First-principles data

tantalum niobium vanadium oxide (TaNbV₂O₁₀) (Amm2), (001) in-plane biaxial strain of +2% by SevenNet-l3i5+D3(BJ) (machine-learned potential) → cell volume per atom 16 Å^3/atom
Sb1 Sc1 Te3 (Cc) by PBE → average electron effective mass 0.74 m0
antifluorite Mg₂Ge, at 2 GPa by r2SCAN → length of lattice vector a 6.283 Å, crystal density 3.246 g/cc, mean nearest-neighbour distance 2.721 Å, minimum first-shell distance around Mg 2.721 Å, maximum first-shell Mg–neighbour separation r_max 2.721 Å, (V − V0)/V0 -3.342 % [expt.: Mg2Ge (Fm-3m) at ambient pressure: a = 6.39 Å; Mg2Ge (cubic, Fm-3m) at ambient pressure: density 3.09 g/cm³]
strontium titanium oxide (SrTiO₃) (P4mm) by GW (G0W0 from PBE) → computed lowest direct band-gap energy E_dir 3.785 eV [expt.: SrTiO3 (perovskite, Pm-3m): smallest direct gap 3.75 eV (ellipsometry)]